Computed values

When YSeF (Pnma) is measured, the volume is 21.28 Å³/atom (diffraction).
Task: estimate the AM05 result for yttrium fluoroselenide (P6$_3$/mmc).
Answer: cell volume per atom 17.9 Å3/atom

Task: estimate the DFT-LDA result for 1T-palladium ditelluride ([0001] axis strained by -2.25%, remaining dimensions unchanged).
Answer: min. optical phonon freq. at Γ (imag. as negative) 86.26 cm⁻¹

Task: estimate the DFT-LDA result for ordered Zr$_{0.5}$Ti$_{0.5}$Se$_2$ (P2/m).
Answer: density of electronic states g(E) within roughly 0.2 eV on either side of the Fermi level 0.238 states/eV per atom

Q: What does r2SCAN+D3(BJ) give for Ag₃KRb₂Sb₂ (R3̄m)?
A: The E$_{form}$ is -0.38 eV/atom.

Task: estimate the WC result for MgYAlSn$_2$ (P3m1).
Answer: density of electronic states g(E) within roughly 0.2 eV on either side of the Fermi level 0.198 states/eV per atom

Task: estimate the DFT (PBEsol) result for Ce$_3$CoSn (Pm$\bar{3}$m).
Answer: elastic stiffness coefficient c$_{44}$ 29.54 GPa, highest spin magnetic moment among all atomic sites 0.469 μ_B, VRH Poisson's ratio 0.367, longitudinal sound velocity v$_l$ (polycrystalline) 3.428 km s⁻¹, polycrystalline shear wave velocity 1.573 km s⁻¹ and Debye temperature from elastic constants 178.8 K

In experiments on unstrained TiRh3 (Pm-3m), the density is 10.51 g/cm³.
Q: What does r2SCAN meta-GGA give for L12 TiRh$_3$ (under uniaxial strain of -1.5% in the [001] direction)?
A: The D$_{calc}$ is 10.67 g/cm³, the nearest-neighbor distance averaged over all atoms is 2.688 Å, the shortest Ti–neighbor distance in the first coordination shell is 2.688 Å, the distance from Ti to its farthest first-shell neighbor is 2.715 Å and the average transverse strain is 0.511 %.

Q: What does r2SCAN+rVV10 give for Hf$_2$Zr$_2$VMoNi$_2$ (I4mm) (remark: doubtful: it includes the strain energy of another functional's geometry)?
A: The E$_{form}$ is -0.22 eV/atom.

Q: What does MACE-MPA-0+D3(BJ) (machine-learned potential) give for Zr2TiS3H3I3 (Cm) (on the lattice of Zr2TiS3H3Br3)?
A: The min. optical phonon freq. at Γ (imag. as negative) is 105.0 cm⁻¹.

Q: What does HISS give for bismuth oxyselenide (I4/mmm) (+3% (100) biaxial strain)?
A: The calculated E$_g$ is 1.20 eV.

Q: What does DFT (PBEsol) give for BeCd$_4$Se$_3$Te$_2$ (Imm2) (remark: without LO-TO splitting)?
A: The highest phonon wavenumber at q = 0 (without LO–TO splitting) is 435 cm⁻¹.

Task: estimate the HSE06 hybrid DFT result for infinite-layer LaNiO$_2$ (-1% (100) biaxial strain).
Answer: density of electronic states g(E) within roughly 0.2 eV on either side of the Fermi level 0.061 states/eV per atom, spin polarization near the Fermi level 66.68 % and highest spin magnetic moment among all atomic sites 1.006 μ_B

Q: What does PET-OMat-S (machine-learned potential) give for Mg$_2$AgAl (P6$_3$/mmc)?
A: The cell volume per atom is 19.5 Å3/atom.

Q: What does r2SCAN meta-GGA give for Sc$_2$SbSe (R$\bar{3}$m)?
A: The density of electronic states g(E) within roughly 0.2 eV on either side of the Fermi level is 0.477 states/eV per atom, the avg. Fermi velocity v$_F$ is 4.991 10⁵ m/s, the VRH shear modulus G is 47.28 GPa, the Young's modulus (Voigt–Reuss–Hill average) is 117.5 GPa, the elastic stiffness coefficient c$_{11}$ is 132.3 GPa and the elastic stiffness coefficient c$_{12}$ is 38.18 GPa.

Task: estimate the r2SCAN meta-GGA result for CaMg$_2$Pd$_2$ (I4/mmm).
Answer: lattice constant a 4.192 Å, lattice constant c 11.86 Å, D$_{calc}$ 4.807 g/cm³, nearest-neighbor distance averaged over all atoms 2.764 Å and average nearest-neighbor distance around Pd (CN = 5) 2.660 Å

Task: estimate the DFT (PBEsol) result for Lu$_2$OSeF$_2$ (R$\bar{3}$m) (-2% (11$\bar{2}$0) biaxial strain).
Answer: static dielectric constant ε$_0$ 14.5